Simulation summary

In experiments on BaMn2Sb2 (I4/mmm), the Debye temperature is 207 K (tetragonal ThCr2Si2-type, calorimetric, PPMS calorimetry). When BaMn2Sb2 in I4/mmm is calculated with r2SCAN+D4, the longitudinal sound speed cl is 3.47 km/s, the transverse sound speed cT is 1.94 km/s and the Debye temp. is 210 K.
Experiment gives VC0.5 (alloy, orthorhombic, Pbcn) a Debye temperature of 490 K (calorimetric). We ran optB86b-vdW on V2C in Pbcn and found that its longitudinal sound speed cl is 8.42 km/s, its transverse sound speed cT is 4.56 km/s and its Debye temp. is 686 K.
Measurements on ZrCoSb (F-43m) find a longitudinal speed of sound of 5.488 km/s (half-Heusler, ceramic), a transverse speed of sound of 3.134 km/s (quoted via Li et al. 2015) and a Debye temperature of 392 K (polycrystal, from elastic constants, from speeds of sound). When half-Heusler ZrCoSb is calculated with r2SCAN+D3, the longitudinal sound speed cl is 5.74 km/s, the transverse sound speed cT is 3.30 km/s and the Debye temp. is 413 K.
In experiments on Sr2RuO4 (I4/mmm), the Debye temperature is 417 K (polycrystal, calorimetric, low-temperature limit, fit 4-12 K, relaxation calorimetry). We ran r2SCAN+D4 on layered perovskite Sr2RuO4 in I4/mmm, No. 139 and found that its longitudinal sound speed cl is 6.56 km/s, its transverse sound speed cT is 3.66 km/s and its Debye temp. is 504 K.